crystal, symmetry, case, method, remark, result, measured
lithium cyanamide, "I4/mmm, No. 139", -, PBE0@PBE, -, theoretical Eg (direct) 5.572 eV, -
WMoS3Se, "P3m1, No. 156", "neutral point defect S_Se, 24-atom supercell", GFN1-xTB (tight binding), doubtful: it relaxed to a cell whose proportions differ from the given one's by over 8%, theoretical width of the largest electronic gap close to EF 1.225 eV; theoretical electronic gap between occupied and empty levels 1.225 eV, -
LiIn, "Pm-3m, No. 221", -, r2SCAN meta-GGA, -, a-axis lattice constant 3.357 angstrom, -
InGa4P4Sb, "Cm, No. 8", "neutral point defect In_P (site 2 of 4), supercell size: 30 atoms, reference: pure elements", PET-OMat-S (machine-learned potential), -, ΔEf 2.46 eV, -
Na2Ge2Se5, Cmcm, "P substituting for Se (site 2 of 5), 1 in 20", PBE+D3(BJ), doubtful: it includes the strain energy of another functional's geometry, substitutional energy 2.12 eV, -
SiGe (001), "C2/c, No. 15", "11.1 Å slab, dangling bonds saturated with H", DFT (PBE), -, theoretical Eg (direct) 1.155 eV, -
Si2CGe, "Cm, No. 8", -, DFT (PBEsol), -, N(E) within ~0.4 eV of EF 0.139 states/eV per atom, -
Cd3HgS2Se2, Pm, -, DFT (PBE), -, a-axis lattice constant 7.028 angstrom; cell parameter along the b axis 4.305 angstrom; unit-cell edge length c 7.450 angstrom, -
Ga3Al5Sb8, "Cm, No. 8", -, DFT (PBE), -, theoretical width of the largest electronic gap close to EF 0.320 eV; theoretical electronic gap between occupied and empty levels 0.320 eV, -
4H-silicon carbide (10-10), -, "10.7 Å slab, dangling bonds saturated with H", DFT (PBEsol), -, conduction band minimum below the vacuum level 2.32 eV, -
FeCoNi, "P2/m, No. 10", -, EAM (force field), -, Hill shear modulus 56.08 GPa; Young's modulus E in the Hill approximation 150.1 GPa, "FeCoNi (alloy, Fm-3m): Young's modulus 174 GPa (isotropic average from single-crystal sound velocities); FeCoNi (fcc, Fm-3m): shear modulus 62.1 GPa"
Sc2GaAlO6, R3, -, DFT (PBE), -, a-axis lattice constant 5.171 angstrom; unit-cell edge length c 13.67 angstrom; crystallographic density Dx 4.447 g/cm3; average nearest-neighbor distance 1.954 angstrom; avg. distance from Sc to its 6 NNs 2.136 angstrom, -
LaYSi (100), "I4/mmm, No. 139", 6.7 Å thin film, DFT (PBEsol), -, work function φ 3.13 eV, -
GaAlNP (11-20), "P3m1, No. 156", 7.1 Å thin film, SevenNet-0 (machine-learned potential), -, surface formation energy 0.43 J m-2, -
MgZnSe2, P3m1, "neutral Se-on-Zn antisite, 36-atom cell, from the pure elements", DFT (PBE), -, ΔEf 2.93 eV, -
InGaAlAs3, Imm2, "Se substituting for As (next to 2 Al and 2 In), 16.7% Se", r²SCAN+D3(BJ), -, theoretical width of the largest electronic gap close to EF 0.684 eV; theoretical electronic gap between occupied and empty levels 0.000 eV, -
NaSb, "P21/c, No. 14", -, HSE06@PBE, -, theoretical band gap 0.89 eV, band gap 0.82 eV
1T-platinum diselenide, -, "two-dimensional crystal, 2-layer-thick film", PBE+D3(BJ), -, theoretical Eg (direct) 0.801 eV, -
MnP-type nickel germanide (010), -, 6.9 Å thin film, DFT (PBE), doubtful: it includes the strain energy of another functional's geometry, surface formation energy 1.55 J m-2, -
2H-zinc sulfide, -, "point defect P_S, site fraction 1/18", DFT (PBE), -, substitutional energy 2.40 eV, -
Si5C2Ge3, Imm2, -, DFT (PBEsol), -, formation energy per atom 0.21 eV atom⁻¹, -
Pd2PtNi12, "C2/m, No. 12", -, DFT (PBE), -, crystallographic density Dx 10.24 g/cm3; average nearest-neighbor distance 2.493 angstrom; a-axis lattice constant 4.492 angstrom; cell parameter along the b axis 7.786 angstrom; unit-cell edge length c 10.42 angstrom; conventional unit-cell parameter β 98.24 degrees, -
CSi2 (100), "Imm2, No. 44", 8.0 Å thin film, DFT (PBE), -, average nearest-neighbor distance 1.950 angstrom; slab thickness d between the centres of the outermost atoms 7.765 angstrom; closest atom–atom distance 1.810 angstrom, -
Hf4Se5S3, -, two-dimensional crystal, DFT (PBEsol), doubtful: the cell and its end members may not have kept one structure, ΔE_mix vs. isostructural 2D HfS2 and 2D HfSe2 0.444 meV atom⁻¹, -
Ge2ScSb3Se4Te4, "C222, No. 21", -, DFT (PBE), -, formation energy per atom -0.27 eV atom⁻¹, -
alpha-Al2O3, R-3c, "(0001) surface, 6.6 Å film", r²SCAN+D4, -, valence band maximum below the vacuum level 7.24 eV, -
2H-MoTe2, P63/mmc, "sheet, 1 layer", DFT (PBE), -, valence band maximum below the vacuum level 4.86 eV, "MoTe2 (P63/mmc): ionisation energy 4.9 eV ((0001) face, photoemission)"
Ti4NiPt3Si4, "P-43m, No. 215", -, DFT (PBEsol), doubtful, hole effective mass (harmonic mean over directions) 0.824 m0, -
Pt2Ni2SiGe3, "Pm, No. 6", "point defect Pb_Pt (next to 5 Ge, 4 Ni and 1 Si), site fraction 1/8", r2SCAN meta-GGA, -, N(E) within ~0.4 eV of EF 0.377 states/eV per atom, -
rock-salt lithium chloride (110), -, 8.9 Å thin film, LAK, doubtful: it includes the strain energy of another functional's geometry, surface formation energy 0.44 J m-2, -
IrCuAl4, I422, "Ga substituting for Ir, 1 in 4", DFT (PBE), -, N(E) within ~0.4 eV of EF 0.397 states/eV per atom, -
fcc titanium (001), -, 14.2 Å thin film, revPBE, -, N(E) within ~0.2 eV of EF 2.018 states/eV per atom, -